Calculated properties

TaNbO5 (Pm), at 5 GPa; r2SCAN; calculated Eg^dir: 3.120 eV
SnGe5Pb2 (Pmm2, #25), -2.25% strain applied along the [001] axis; r2SCAN; volume per atom: 28 Å³/atom
InGa4P4Sb (Imm2, #44), +2% (001) biaxial strain, out-of-plane dimension fixed; HSE06; calculated Eg^dir: 0.765 eV; total energy per atom referenced to zero strain: 8.868 meV per atom; average of the two in-plane principal stresses (tension taken as positive): 3.137 GPa
La6InGa (P-6m2, #187), at 3 GPa; BLYP; D(E) averaged from about 0.2 eV below to about 0.2 eV above EF: 1.201 states/eV per atom
LuFeGe2 (Cmcm, #63), -3% equibiaxial strain in (001); HSE06; volume per atom: 17 Å³/atom
barium tungstate (Cmcm, #63); PBEsol; ΔHf: -2.6 eV atom⁻¹; vs measured: BaWO4 (I41/a): formation enthalpy -1703 kJ/mol, or -2.942 eV/atom (298 K)
tantalum arsenide (Fm-3m, #225); SOGGA11; C44: 23.46 GPa; νH: 0.343
calcium pyroantimonate (P21, #4); MACE-MPA-0 (machine-learned potential); bulk modulus: 103 GPa; vs measured: Ca2Sb2O7 (Imma): bulk modulus 154.6 GPa (295 K, high-pressure X-ray diffraction to 9.23 GPa)
NaBaAgGeS4 (I-4, #82); HSE06; calculated Eg^dir: 2.784 eV; reciprocal of the direction-averaged inverse hole effective mass: 1.028 m₀
Rb3CrS4 (I-43m, #217); N12; magnetic moment: 0.1 μ_B/atom
elpasolite Cs2NaYbCl6; SevenNet-0 (machine-learned potential); ΔHf: -2.0 eV atom⁻¹
Rb3ClBr2 (P-3m1), on the lattice of Cs3ClBr2; evGW0@r²SCAN; calculated Eg^dir: 7.366 eV
La3TiAl2O9 (P-3m1), +1.5% biaxial strain in the (11-20) plane; r2SCAN; magnetic moment: 0.1 μ_B/atom
wurtzite indium nitride, [1-100], [11-20] shear strain component = +2.25%; optPBE-vdW; total energy per atom referenced to zero strain: 1.276 meV per atom; tangential stress: 1.148 GPa
C16H6S6 (C2/c, #15), at 6 GPa; HSE06+D3(BJ); calculated energy band gap: 1.5 eV
Ba2LuBiO6 (R-3, #148); PBEsol; calculated Eg^dir: 1.971 eV
TiPdGe (P-6m2, #187); r2SCAN; volume per atom: 15 Å³/atom; vs measured: TiPdGe (P-62m): volume 15.52 Å³/atom (293 K, diffraction)
Pb2ScBiO6 (R-3); PBEsol; effective mass of electrons: 0.54 m₀
V8Ta (I4/mmm, #139); MACE-MPA-0 (machine-learned potential) (remark: without LO-TO splitting); highest phonon wavenumber at q = 0 (without LO–TO splitting): 235 cm^-1
Mn5MoSi2 (P-4m2, #115); PET-OMat-S (machine-learned potential) (remark: without LO-TO splitting); highest phonon wavenumber at q = 0 (without LO–TO splitting): 416 cm^-1
MoGa2SbO8 (Cmmm); HSE06 (remark: not the ground state); highest spin moment of any atom: 0.892 μB
NiAuPd3Ag (P-6m2); PBEsol; D(E) averaged from about 0.2 eV below to about 0.2 eV above EF: 1.482 states/eV per atom; spin polarization near the Fermi level: -58.25 %; highest spin moment of any atom: 0.674 μB
platinum diselenide (P63/mmc, #194); HSE06 (remark: doubtful: it includes the strain energy of another functional's geometry); energy relative to the P21/c phase: 450.8 meV per atom
Ta2Se (P4/nmm, #129), -2% equibiaxial strain in (001); vdW-DF; D(E) averaged from about 0.2 eV below to about 0.2 eV above EF: 0.684 states/eV per atom